formula & symmetry & case & method & volume [Å³ per atom] & experimental value \\
\hline
Ni4Ag5Sn3 & P3m1 & - & MACE-MPA-0 (machine-learned potential) & 16 & - \\
chalcopyrite CuTlSe2 & - & - & MACE-MPA-0 (machine-learned potential) & 27 & volume 24.81 Å³/atom (diffraction) \\
Co2ZnSn & P4/mmm & ferromagnetic (110) planes stacked antiferromagnetically & GGA-PBEsol & 13 & - \\
As2Sb2S3Se3 & R3m & at a pressure of 1 GPa & PET-OMat-S+D3(BJ) (machine-learned potential) & 23 & - \\
CuGe2 & I4/mcm & starting from the I4/mcm structure & GGA-PBEsol & 16 & - \\
Hf3SiO8 & R-3 & - & GGA-PBEsol & 10 & - \\
GaAlP2 & P3m1 & - & PET-OMAD-S (machine-learned potential) & 20 & - \\
zinc-blende CuCl & F-43m & - & GGA-PBEsol & 19 & volume 19.90 Å³/atom (diffraction) \\
Sn5Ge3 & P-43m & (001) in-plane biaxial strain of +1.2% & GGA-PBE & 32 & - \\
WMo3S7Se & P3m1 & -4.5% uniaxial strain along [1-100] & PBE+D3(BJ) & 17 & - \\
La2ScAlO6 & R-3 & - & PET-OMat-S (machine-learned potential) & 12 & - \\
Ge2Si & I4/mmm & - & GFN1-xTB (tight binding) & 21 & - \\
HfSn3S2Se6 & P3m1 & (0001) in-plane biaxial strain of +0.8% & LDA & 24 & - \\
Fe2CoNi2 & R-3m & +1.5% biaxial strain in the (0001) plane & MEAM (force field) & 12 & - \\
CsInMoWO8 & P3m1 & - & CHGNet 0.3.0 (machine-learned potential) & 22 & - \\
In3Al5Sb8 & Cm & - & CHGNet 0.3.0 (machine-learned potential) & 32 & - \\
MgCd3Zn4O8 & P3m1 & (0001) in-plane biaxial strain of +1% & GGA-PBEsol & 14 & - \\
Mg2TiSiO6 & R3 & at 6 GPa & rigid-ion Morse (force field) & 10 & - \\
GaAl2N3 & Cm & - & PET-OMAD-S (machine-learned potential) & 11 & - \\
awaruite (Ni3Fe) & - & - & SCAN & 11 & volume 11.14 Å³/atom (diffraction) \\
Sn3S5Se & P3m1 & (0001) in-plane biaxial strain of -0.75% & PET-OMAD-S+D3(BJ) (machine-learned potential) & 21 & - \\
alpha-BeO & - & uniaxial strain ∥ [0001]: -1.5% & Tersoff (force field) & 7 & unstrained BeO (P63mc): volume 6.90 Å³/atom (diffraction) \\
KLaSn2O6 & P4/mmm & uniaxial strain ∥ [001]: +1% & GGA-PBEsol & 13 & - \\
alpha-AgSbS2 & C2/c & -1.5% uniaxial strain along [001] & GGA-PBE & 25 & unstrained AgSbS2 (C2/c): volume 23.17 Å³/atom (diffraction) \\